* KHI2 (I4/mcm): HSE06 (remark: without LO-TO splitting) top optical phonon 687 cm⁻¹
* molybdenum trioxide (MoO<sub>3</sub>) (Cc): HISS calculated smallest direct gap 4.292 eV [expt.: MoO3 (orthorhombic alpha-MoO3, Pnma): smallest direct gap 3.2 eV (nanostructure, diffuse reflectance spectroscopy)]
* IrPdO<sub>2</sub> (R-3m): r2SCAN density 10.90 g/cm³, mean distance to the nearest neighbour 2.022 Å, lattice constant a 3.133 Å, lattice constant c 17.78 Å
* Pt<sub>4</sub>AlGa<sub>3</sub>Ge<sub>4</sub> (P-43m): AM05 density of states within about 0.4 eV of the Fermi level 0.346 states/eV per atom, energy of mixing from PtGaGe and PtAlGe in the F-43m structure -0.665 meV/atom
* SrLa<sub>2</sub>PbO<sub>6</sub> (R-3): PBEsol bulk modulus 83 GPa
* Ti2Rh (I4/mmm), -2.4% biaxial strain in the (001) plane: HISS volume 14.6 Å³ per atom
* Mg<sub>2</sub>Zn<sub>3</sub>SSe<sub>4</sub> (R3m), biaxial ε<sub>∥</sub> = +1.6%, (10-10) plane: r2SCAN energy relative to the unstrained cell 3.816 meV/atom, mean in-plane stress, positive in tension 1.614 GPa
* Ba (Cmcm): HSE06 density of states within about 0.2 eV of the Fermi level 1.033 states/eV per atom, mean Fermi velocity 3.318 10⁵ m/s
* MgCa<sub>3</sub>O<sub>4</sub> (P-43m), with the lattice vectors of MgCd<sub>3</sub>O<sub>4</sub>: HISS (remark: without LO-TO splitting) top optical phonon 542 cm⁻¹
* FeRh<sub>2</sub>In (P4/mmm): r²SCAN+SOC density of states within about 0.2 eV of the Fermi level 0.586 states/eV per atom, largest spin moment on one atom 3.417 μB, largest orbital moment on one atom, in size 0.044 μB
* PtSi<sub>2</sub> (Fm-3m): vdW-DF-C09 lowest optical phonon at the zone centre (negative if imaginary) 252.4 cm⁻¹
* TiMo<sub>2</sub>TaSi<sub>4</sub> (Pmm2): r2SCAN energy of formation -0.29 eV per atom
* Ta2PtCu3 (R-3m): PET-OMat-S (machine-learned potential) energy of formation -0.06 eV per atom
* Y<sub>2</sub>CN<sub>2</sub>O<sub>2</sub> (P-3m1), biaxial ε<sub>∥</sub> = -3%, (0001) plane: PBEsol (remark: without LO-TO splitting) top optical phonon 2158 cm⁻¹
* stannite Cu2HgGeS4 (I-42m), -2.25% uniaxial strain along [110], other dimensions held: r2SCAN lowest optical phonon at the zone centre (negative if imaginary) 41.04 cm⁻¹
* MgGaTlSe2Te2 (C2), +3% shear strain between [001] and [010]: AM05 energy relative to the unstrained cell 1.456 meV/atom, shear stress 0.502 GPa
* montroydite (mercuric oxide), +3.38% [100]/[001] shear strain: vdW-DF-cx (remark: doubtful: it relaxed to a cell whose proportions differ from the given one's by over 8%) lowest optical phonon at the zone centre (negative if imaginary) 46.93 cm⁻¹
* Mg<sub>3</sub>ZnO<sub>4</sub> (P-6m2): HSE06 energy of formation -2.47 eV per atom
* MgZn3Se3Te (Pmm2): PBEsol hole mass (harmonic mean over directions) 0.271 m_e, shear modulus (Hill average) 22.91 GPa, Young's modulus (Hill average) 60.47 GPa, Poisson's ratio (Hill average) 0.320, longitudinal speed of sound in a polycrystal 4.191 km/s
* Ti<sub>5</sub>NbRh<sub>2</sub> (P-4m2): r²SCAN-L volume 16.0 Å³ per atom
* CsKH<sub>2</sub>I<sub>4</sub> (I422): PBEsol elastic constant C13 6.15 GPa, elastic constant C33 11.41 GPa, elastic constant C44 3.55 GPa, Poisson's ratio (Hill average) 0.332, longitudinal speed of sound in a polycrystal 1.964 km/s, transverse speed of sound in a polycrystal 0.985 km/s
* Al2TaNbO8 (Immm): HSE06+BSE binding energy of the lowest direct exciton 0.600 eV
* tetra-auricupride (AuCu): HSE06 lowest optical phonon at the zone centre (negative if imaginary) 128.6 cm⁻¹
* Ta<sub>2</sub>Pd (I4/mmm): BEEF-vdW (remark: without LO-TO splitting) top optical phonon 167 cm⁻¹
* LaAgTe (P4/nmm): HSE06 (remark: without LO-TO splitting) top optical phonon 142 cm⁻¹
* CrNiP (P-62m): PBEsol volume 10.9 Å³ per atom
* ZrWN<sub>2</sub> (P-6): optB86b-vdW energy of formation -1.19 eV per atom
* SnGeS<sub>4</sub> (Pc): r2SCAN mean electronic relative permittivity 5.346, long-wavelength refractive index (mean over directions) 2.312
* SnGePb<sub>6</sub> (P3m1): HSE06 calculated band gap 0.00 eV
* CuInSn (P6<sub>3</sub>mc): HSE06 density of states within about 0.2 eV of the Fermi level 0.381 states/eV per atom
* MgZn3O4 (P3m1), +1.5% uniaxial strain along [0001]: PBEsol on HSE06 bands + spin-orbit coupling electron mobility at 300 K (mean over directions) 250.4 cm²/(V s), electron mobility at 300 K (along the stress) 222.3 cm²/(V s), electron mobility at 300 K (across the stress, on average) 264.4 cm²/(V s)
* SnP (R-3m): BEEF-vdW volume 28.7 Å³ per atom